DFT results

According to DFT-r2SCAN, a (110)-oriented Sr$_{4}$Zr$_{3}$TiO$_{12}$ surface (P2$_{1}$) has a surface energy per unit area of 1.3 J/m^2. According to DFT-r2SCAN, Sr2Pd7 (R-3m) has a volume of 19 Å^3/atom. According to DFT-r2SCAN, Ti$_{2}$Ta$_{2}$In (I4/mmm) has a volume of 18 Å^3/atom. At the r²SCAN+U ΔSCF, scaled to measurement level, Rb$_{2}$SrBr$_{4}$ (Pbam) shows an estimated position of the lowest-energy 4f–5d absorption of trivalent cerium of 3.51 eV. According to RPBE, a (017)-oriented Pd$_{3}$Pt$_{4}$ surface (Immm) has a RPBE ΔE$_{ads}$(*H) of -0.42 eV. According to DFT-HSE06, LaOSe (Cmce) has an enthalpy of formation of -2.7 eV per atom. According to RPBE, Ga$_{3}$Ge (Fm$\bar{3}$m) (remark: relaxed again to a volume 9% larger than its try's) has a RPBE E$_{ad}$(CO) of -0.01 eV. At the r²SCAN+rVV10 level, Cd$_{4}$TeSe$_{3}$ (Pmm2) shows a density of 5.66 g/cm³, a formation energy ΔE$_{cp}$ relative to the most competing phases of 8 meV/atom and an energy of cohesion of 2.66 eV per atom. According to r²SCANh, LuBi8In7O24 (P1) has a magnetic moment of 0.0 μB per atom. According to DFT-r2SCAN, MnFe4B2P (I4/mcm) has a magnetic moment of 1.4 μB per atom. Measurements on MnFe4B2P (alloy, tetragonal Cr5B3 type, I4/mcm) find a saturation moment per atom of 0.9387 μB (5 K, SQUID magnetometry). According to DFT-r2SCAN, a (411)-oriented VRh$_{4}$Pt$_{4}$ surface (I4/mmm) has a surface energy per unit area of 2.3 J/m^2. According to DFT-r2SCAN, HfTi$_{2}$N$_{4}$ (Pnma) has an enthalpy of formation of -1.7 eV per atom.